## YCr2Si2 (I4/mmm, #139), +1% biaxial strain in the (001) plane
PBEsol results
atomic volume: 15.9 Å^3/atom

## W5Te8 (C2/m, #12)
PBEsol results
atomic volume: 23.2 Å^3/atom

## Fe3Pt12Al (P4/mmm, #123)
PBEsol results
remark: not the ground state
atomic volume: 14.4 Å^3/atom

## Fe5Co4Pt (P4/mmm, #123)
PBEsol results
atomic volume: 11.4 Å^3/atom

## ZrPt6Cu (P4/mmm, #123), at 8 GPa
PET-MAD-S 1.6 (machine-learned potential) results
atomic volume: 14.8 Å^3/atom

## rock-salt ZrC (Fm-3m)
PBEsol results
atomic volume: 12.7 Å^3/atom
expt.: volume = 12.98 Å³/atom (298 K, diffraction)

## Nb2W3TiC6 (P4mm, #99)
PET-OMat-S (machine-learned potential) results
atomic volume: 10.8 Å^3/atom

## Cu3AuS2 (R32)
SevenNet-l3i5 (machine-learned potential) results
atomic volume: 19.7 Å^3/atom

## UFeSn (P-62m, #189)
PET-OMat-S (machine-learned potential) results
atomic volume: 19.2 Å^3/atom

## NbWGe2Si2 (C2/m, #12), at 10 GPa
r²SCAN results
atomic volume: 14.1 Å^3/atom

## RuPt3 (P4/nmm, #129)
r²SCAN results
atomic volume: 14.9 Å^3/atom

## Ta2WCo9 (R3m, #160), +0.5% biaxial strain in the (10-10) plane
EAM (force field) results
atomic volume: 12.3 Å^3/atom

## Cs2ThCl6 (Fm-3m, #225)
HSE06 results
atomic volume: 37.1 Å^3/atom
expt.: Cs2ThCl6 (P-3m1): volume = 33.68 Å³/atom (diffraction)

## MgY2FeO6 (C2/m), at 6 GPa
PET-OMat-S (machine-learned potential) results
atomic volume: 10.8 Å^3/atom

## Hf3RhMn2Al3 (P-62m, #189)
r²SCAN+rVV10 results
atomic volume: 16.7 Å^3/atom

## C12H12As2S2 (P-1, #2), at 3 GPa
rVV10 results
atomic volume: 10.0 Å^3/atom

## MgBeZn4S6 (Cm, #8), +2% uniaxial strain along [100]
PET-OMat-S (machine-learned potential) results
atomic volume: 19.8 Å^3/atom

## WPt5 (P4/mmm, #123)
optB88-vdW results
atomic volume: 15.8 Å^3/atom

## La5CoSn (P4/mmm, #123), -2.4% biaxial strain in the (001) plane
MACE-MPA-0 (machine-learned potential) results
atomic volume: 28.8 Å^3/atom

## In2CN2O2 (P-3m1, #164)
PBEsol results
atomic volume: 12.5 Å^3/atom

## ordered Mo0.5W0.5O3 (P4mm, #99), -3% biaxial strain in the (001) plane
r²SCAN results
atomic volume: 13.9 Å^3/atom

## FeCuSi (Cmcm, #63)
r²SCAN results
atomic volume: 11.6 Å^3/atom

## C16H10ZnN4O2 (P-1, #2), at 2 GPa
rVV10 results
atomic volume: 9.1 Å^3/atom

## BaVI4 (P2/m, #10)
PET-OMat-S+D3(BJ) (machine-learned potential) results
atomic volume: 39.5 Å^3/atom

## Zn2InSb2 (I4/mmm), -2.4% biaxial strain in the (110) plane
HSE12s results
atomic volume: 25.1 Å^3/atom

## FeS (P63/mmc)
HSE06 results
remark: doubtful: a missing or small moment may come from starting with too little spin, or none
atomic volume: 13.1 Å^3/atom
expt.: FeS (P-62c): volume = 15.10 Å³/atom (diffraction)

## HfNi2Si2 (I4/mmm), -0.5% uniaxial strain along [110]
PET-OMAD-S (machine-learned potential) results
atomic volume: 13.2 Å^3/atom

## Cu2ZnCl4 (I-42m, #121)
PBEsol results
atomic volume: 20.8 Å^3/atom

## GaAl5As6 (Pmm2, #25)
PET-OMAD-S (machine-learned potential) results
atomic volume: 22.9 Å^3/atom

## InAlO3 (R3c, #161)
SCAN results
atomic volume: 10.1 Å^3/atom

## CaPdO3 (P63/mmc, #194), at 4 GPa
r²SCAN results
atomic volume: 12.2 Å^3/atom

## CrFe4Ni3 (C2)
PET-OMat-S (machine-learned potential) results
atomic volume: 11.3 Å^3/atom